Simulation summary

| crystal | symmetry | system | method | remark | result | experiment |
|---|---|---|---|---|---|---|
| zirconium tungsten molybdenum nitride (ZrW2MoN4) | P3m1, No. 156 | +1% uniaxial strain along [11-20] | PET-OMAD-S (machine-learned potential) | - | volume per atom 10.4 Å3/atom | - |
| WS3 (tungsten trisulfide) | P6/mmm, No. 191 | at 8 GPa | PBEsol | - | volume per atom 24.9 Å3/atom | - |
| GaIn6Te6Se | R3m, No. 160 | +2% biaxial strain in the (0001) plane, other dimensions held | PBEsol | - | computed bandgap 0.00 eV | - |
| Ga3AlAs4 | Pm | +2% biaxial strain in the (001) plane, other dimensions held | PBEsol | - | effective mass of electrons 0.03 m₀ | - |
| MoGaAs | I4mm | +1.6% biaxial strain in the (110) plane | LDA | - | volume per atom 15.0 Å3/atom | - |
| cesium indium sulfide (CsInS2) | I-42d, No. 122 | - | LDA | - | harmonic average of the effective mass of holes over crystal directions 0.958 m₀ | - |
| rutile manganese(II) fluoride | - | - | r2SCAN | - | largest on-site spin moment 4.245 Bohr magnetons | ordered moment = 5 μB (rutile, for Mn) |
| AlGaNSb | Pmm2, No. 25 | - | PBEsol | - | mass per unit volume 5.303 g/cm3; ⟨dNN⟩ 2.133 Å; a 3.221 Å; unit-cell parameter b 3.982 Å; unit cell dimension c 5.674 Å; mean distance d_avg of the 4 nearest atoms from the N site 1.998 Å | - |
| NaBrF | I4/mmm, No. 139 | - | LDA | - | harmonic average of the effective mass of holes over crystal directions 1.014 m₀ | - |
| AgBS2 | Pmc21, No. 26 | - | rev-vdW-DF2 | - | a 3.134 Å; unit-cell parameter b 4.041 Å; unit cell dimension c 12.09 Å; mass per unit volume 3.965 g/cm3; ⟨dNN⟩ 2.010 Å | - |
| scandium indium nitride (ScInN2) | C2/m, No. 12 | - | AM05 | - | volume per atom 12.0 Å3/atom | - |
| W5Si3 (pentatungsten trisilicide) | I4/mcm, No. 140 | +2% uniaxial strain along [001], other dimensions held | LDA | - | computed bandgap 0.00 eV | unstrained W5Si3 (I4/mcm): band gap = 0 eV (a metal, no gap) |
| NiWMoAl intermetallic | F-43m, No. 216 | - | EAM (force field) | - | min. optical phonon freq. at Γ (imag. as negative) 157.8 cm-1 | - |
| 4H-silicon carbide | - | - | PBE | - | harmonic average of the effective mass of holes over crystal directions 0.611 m₀ | hole mass = 1 m_e (4H, density-of-states) |
| ScBiFe2O6 | R3 | +4.5% biaxial strain in the (0001) plane | PET-OMat-S (machine-learned potential) | - | E(ε) − E(0) 45.80 meV atom⁻¹; mean in-plane stress (negative in compression) 12.82 GPa | - |
| barium zirconium titanium oxide (Ba2ZrTiO6) | P4mm, No. 99 | - | LDA | - | formation energy per atom -3.60 eV atom⁻¹ | - |
| HfZrCl8 | P2 | - | LDA | doubtful | harmonic average of the effective mass of holes over crystal directions 1.938 m₀ | - |
| potassium sodium silver chloride (K4NaAgCl6) | Cmmm, No. 65 | +2.25% shear strain between [010] and [001] | PBE | doubtful | harmonic average of the effective mass of holes over crystal directions 1.905 m₀ | - |
| NbGa3 | I4/mmm | - | PBEsol | - | density of states N(E) averaged over approximately EF ± 0.2 eV 0.160 states/eV per atom; average band velocity magnitude at EF 3.503 10⁵ m/s | - |
| anatase (titanium dioxide) | - | - | WC | - | computed smallest direct gap 2.438 eV | smallest direct gap = 3.5 eV (anatase) |
| TaIrSi2 | Pmn21 | - | PBEsol | - | density of states N(E) averaged over approximately EF ± 0.2 eV 0.403 states/eV per atom | - |
| KLaSn2O6 | P4/mmm | +1% biaxial strain in the (001) plane | r2SCAN | - | perpendicular strain ε⊥ along the (001) normal -0.603 % | - |
| Mo2W2S7Se | Cm, No. 8 | -2.4% biaxial strain in the (100) plane | PBE+D3(BJ) | - | maximum distance from S to its first-shell neighbors 2.397 Å; perpendicular strain ε⊥ along the (100) normal 0.854 % | - |
| Pd4SiGe3 | R3, No. 146 | - | PET-OMat-S (machine-learned potential) | - | min. optical phonon freq. at Γ (imag. as negative) 63.65 cm-1 | - |